Q: What does DFT-HSE06 give for cubic Laves phase LaFe₂?
A: The V/N is 19.4 Å^3/atom.

Q: What does DFT-PBEsol give for FeCoPtPd in Pmmm?
A: The V/N is 13.0 Å^3/atom.

Q: What does rVV10 give for orthorhombic Freon 13 (CClF₃) in Cmc2₁, no. 36 (pressurized to 6 GPa)?
A: The V/N is 12.1 Å^3/atom.

Task: estimate the DFT-r2SCAN result for hexagonal MgMoF₆ in P6₃/mmc, no. 194.
Answer: V/N 13.5 Å^3/atom

Q: What does rSCAN give for rhombohedral PdCu in R-3m, no. 166 (pressurized to 6 GPa)?
A: The V/N is 13.0 Å^3/atom.
When PdCu (Pm-3m) at ambient pressure is measured, the volume is 13.34 Å³/atom (diffraction).

Q: What does PET-OMAD-S (machine-learned potential) give for Pb5STe2Se2 in Imm2 (+1% uniaxial strain along [010])?
A: The V/N is 30.2 Å^3/atom.

Q: What does DFT-PBEsol give for monoclinic Si₂C₃ in C2/m, no. 12 (+2% [100] uniaxial strain)?
A: The V/N is 10.0 Å^3/atom.

Task: estimate the DFT-r2SCAN result for orthorhombic Ti₆W₅Al in Immm, no. 71 (+1.5% [100] uniaxial strain).
Answer: V/N 16.1 Å^3/atom

Task: estimate the DFT-PBEsol result for rhombohedral ZnIn₂GeO₆ in R3, no. 146 (-2.4% [0001] uniaxial strain).
Answer: V/N 11.0 Å^3/atom

Q: What does DFT-PBEsol give for tetragonal triuranium silicide (U₃Si) in I4/mmm, no. 139?
A: The V/N is 18.4 Å^3/atom.
Experiment gives U3Si (Pm-3m) a volume of 20.52 Å³/atom (diffraction).

Task: estimate the DFT-HSE06 result for tetragonal Ta₃W₂ in I4/mmm, no. 139.
Answer: V/N 17.1 Å^3/atom

Task: estimate the r2SCAN+rVV10 result for orthorhombic Zr₄NiPd₃Bi₄ in Fmm2, no. 42.
Answer: V/N 23.7 Å^3/atom

Task: estimate the PET-OMat-S (machine-learned potential) result for rhombohedral sodium trichloride (NaCl₃) in R-3m, no. 166 (+1% [1-100] uniaxial strain).
Answer: V/N 30.7 Å^3/atom

Task: estimate the rVV10 result for trigonal Ga₄Al₄Se₇S in P3m1, no. 156 ((0001) biaxial strain, ε = +3%).
Answer: V/N 26.3 Å^3/atom

Q: What does DFT-PBEsol give for monoclinic strontium iron niobate (Sr₂FeNbO₆) in C2/m, no. 12 (+2.4% [010] uniaxial strain) (remark: not the ground state)?
A: The V/N is 12.5 Å^3/atom.

Q: What does DFT-PBEsol give for orthorhombic Sr₃SiO in Pnma, no. 62?
A: The V/N is 25.1 Å^3/atom.
In the lab, Sr3SiO (Pnma) shows a volume of 25.54 Å³/atom (diffraction).